DFT results

We ran SevenNet-0 (machine-learned potential) on Zr₂Ta₃Nb₃O₁₂ [P1, #1] and found that its V/N is 14 Å³/atom. We ran LDA on La₂Sc [Cmcm, #63] and found that its V/N is 29 Å³/atom. When Ca4Cu3AuGa2 [Cm] is calculated with r2SCAN+D4+SOC, the V/N is 21 Å³/atom. We ran PBEsol+D3(BJ)+U on Be₂Hg₂Se₃Te [R3m, #160] and found that its V/N is 23 Å³/atom. When CdHgS₂ [P-4m2, #115] (at 8 gigapascals) is calculated with PBEsol, the V/N is 23 Å³/atom. We ran r2SCAN on NbRuO₄ [Cmmm, #65] and found that its V/N is 11 Å³/atom. We ran OFR2 on Ni5Al3 [Cmmm] (+1% biaxial strain in the (010) plane) and found that its V/N is 11 Å³/atom. We ran HISS on Sn₄Se₃Te [R-3m, #166] (+1.5% biaxial strain parallel to (0001)) and found that its V/N is 29 Å³/atom. When PbSn₂ZnS₄ [Cm, #8] (+3% biaxial strain parallel to (100)) is calculated with r2SCAN, the V/N is 26 Å³/atom. We ran r2SCAN+D4 on KNa₅H₄F₂ [Cmmm, #65] and found that its V/N is 15 Å³/atom. When InGaZnO₄ [R3m, #160] (at 2.5 gigapascals) is calculated with r2SCAN, the V/N is 11 Å³/atom. When CrIr [Pmma] is calculated with HSE06, the V/N is 13 Å³/atom. When TaRe₂S₅Se [P3m1, #156] is calculated with rVV10, the V/N is 19 Å³/atom. We ran r2SCAN on CoSi [P2₁/c, #14] and found that its V/N is 11 Å³/atom. When Sn₆STe₅ [P-3m1, #164] (-3% biaxial strain parallel to (10-10)) is calculated with r2SCAN+SOC, the V/N is 30 Å³/atom. We ran SevenNet-l3i5 (machine-learned potential) on CdHg₄SeTe₄ [R3m, #160] and found that its V/N is 36 Å³/atom. We ran r2SCAN on LiCdAlS3 [Cm] and found that its V/N is 21 Å³/atom. When TaS2IBr [P-1] is calculated with r2SCAN+D3(BJ)-ATM, the V/N is 27 Å³/atom. When Hg₂SeTe [I-42d, #122] is calculated with PET-OMat-S+D3(BJ) (machine-learned potential), the V/N is 32 Å³/atom. We ran GAM on Li₃BaSr₂P₃ [R32, #155] and found that its V/N is 24 Å³/atom. We ran HISS on In3GaAsP3 [R3m] and found that its V/N is 25 Å³/atom. When MgMoN2 [P63/mmc] is calculated with SevenNet-0 (machine-learned potential), the V/N is 10 Å³/atom. In the lab, it shows a volume of 9.68 Å³/atom (298 K, diffraction). When Ag₅AuIn₂ [I4/mmm, #139] is calculated with PBEsol, the V/N is 18 Å³/atom. We ran r2SCAN+SOC on Cd₅HgS₄Te₂ [P1, #1] and found that its V/N is 28 Å³/atom.